Calculated properties

- BN [P63mc]: r²SCAN+D4 E_form -1.4 eV per atom [expt.: BN (phase not stated): formation enthalpy -254.1 kJ/mol, or -1.317 eV/atom (298 K)]
- Fe3 Ni2 Si3 [P6₃/mcm]: r2SCAN E_form -0.3 eV per atom
- N2 Nb1 Ti1 [P6₃/mmc]: r2SCAN E_form -1.6 eV per atom
- Cs4 H6 S3 Se3 Sr1 [R3c]: HSE06 E_form -0.9 eV per atom
- Mn2 O6 Sb1 Sc1 [P1]: r²SCAN+U E_form -2.4 eV per atom
- Se16 Sn1 Tc1 Ti2 Zr4 [C2/m]: r²SCAN+rVV10 E_form -1.2 eV per atom
- Fe3 Ni1 Zr2 [Pmma]: r2SCAN E_form -0.2 eV per atom
- As4 Ga1 Sc3 [P4̄3m]: r2SCAN E_form -0.9 eV per atom
- Al4 Cu3 Sb1 Se6 [R3]: r2SCAN E_form -0.7 eV per atom
- brannerite-type zinc metavanadate: r2SCAN E_form -2.3 eV per atom
- MgHgAs4 [C2]: r2SCAN E_form -0.2 eV per atom
- Hg8Cd7PtO16 [P21/c]: HSE06 E_form -0.6 eV per atom
- GaTaTe [P4/nmm]: r2SCAN E_form -0.2 eV per atom
- Co2 P2 Sm1 [P4/nmm]: r2SCAN E_form -1.0 eV per atom
- Ca3 Mn1 O6 Zn1 [R3̄c]: r2SCAN E_form -2.7 eV per atom
- manganese(III) oxide [Pbca]: r²SCAN+U E_form -2.0 eV per atom [expt.: formation enthalpy -961.5 kJ/mol (powder, 298.15 K, solid-state emf)]
- Be2 C5 Si4 [P4₂/nmc]: r2SCAN E_form -0.2 eV per atom
- Rh1 Se4 Tl1 Zn2 [P3m1]: HSE06 E_form -0.7 eV per atom
- HfSnS3 [Pnma]: r²SCAN+rVV10 E_form -1.3 eV per atom
- ordered In₀.₅Ga₀.₅N [Pna2₁]: HSE06 E_form -0.2 eV per atom
- gold(III) phosphate [P4/n]: r²SCAN+D4 E_form -1.4 eV per atom
- yttrium(III) selenide [R3̄m]: r²SCAN+rVV10 E_form -2.1 eV per atom
- Ca1 Cl6 Rb4 [R3̄c]: r²SCAN+rVV10 E_form -2.5 eV per atom
- Ca2 F6 Sr1 [P3̄m1]: r²SCAN+rVV10 E_form -4.3 eV per atom